crystal  symmetry  system  theory  volume per atom [Å³/atom]  experiment
MgY3C  Pm-3m  under uniaxial strain of +2% in the [110] direction  HSE  25  -
Cd4HgZnTe6  P3m1  -  B3LYP  36  -
Al3AsSb2  Imm2  at 6 GPa  PET-OMat-S (machine-learned potential)  25  -
fcc Ca  -  -  DFT-LDA  38  volume 43.93 Å³/atom (298 K, diffraction)
ordered K0.5Li0.5F  R-3m  -  SCAN+rVV10  20  -
BeHgS2  P-4m2  under uniaxial strain of -0.75% in the [001] direction  vdW-DF3-opt2  19  -
W2RuNi  Pmm2  under uniaxial strain of -1% in the [001] direction  r2SCAN-L  14  -
ZrAgAl2  P4/mmm  -  EAM (force field)  18  -
TiSn2S2Se4  C2/m  -  rVV10  25  -
YZrInAl  P4mm  -  MS-B86bl  23  -
α-NbPd3  -  biaxially strained by -1% in the (110) plane  PET-OMat-S (machine-learned potential)  15  unstrained NbPd3 (I4/mmm): volume 15.01 Å³/atom (diffraction)
Zr2GaN  P6_3/mmc  -  PET-OMAD-S (machine-learned potential)  16  -
Zn2CdHgS3Se  Amm2  -  r²SCAN  23  -
CaZnSn  P6_3mc  pressure: 0.5 GPa  SevenNet-l3i5 (machine-learned potential)  24  CaZnSn (P63mc) at ambient pressure: volume 23.86 Å³/atom (diffraction)
MgYGaGe2  P3m1  -  GGA-PBEsol  21  -
AgCd2InS4  I-42m  -  GGA-PBEsol  24  -
Li2O  Pnma  biaxially strained by -1.2% in the (001) plane  r2SCAN+D3(BJ)-ATM  7  unstrained Li2O (Fm-3m): volume 8.26 Å³/atom (diffraction)
KMgCuSe2  P2/c  pressure: 2 GPa  PET-OMat-S (machine-learned potential)  24  -
ordered Co2Si0.5Ge0.5  P4/mmm  -  r2SCAN-L  13  -
Ga4PBi2Sb  R3m  -  HSE  28  -
MgHf2Rh  P4mm  pressure: 6 GPa  optB86b-vdW  18  -
Ti3TaAl2N2  P3m1  -  r²SCAN  13  -
TaNb2Ru  F-43m  -  PET-OMat-S (machine-learned potential)  17  -
Li2TeIBr5  Cm  -2% uniaxial strain along [100]  PBEsol+D3(BJ)  26  -
SrPb5S6  C2/m  -  r2SCAN0  27  -
Al5P2AsN2  I-4m2  -  HSE  16  -
Mg4CuGa  I422  -  r²SCAN  19  -
BeZn4S4Te  R3m  -  r²SCAN  20  -
HfTi2Fe6Sn3  Immm  -  HISS  14  -
K2NiF4-type Ca2SiO4  I4/mmm  -  HSE  11  Ca2SiO4 (P21/c): volume 12.33 Å³/atom (diffraction)
ScPdAs  F-43m  -  DFT-LDA  18  -
CoBiSe  Pmn2_1  -  GGA-PBEsol  19  -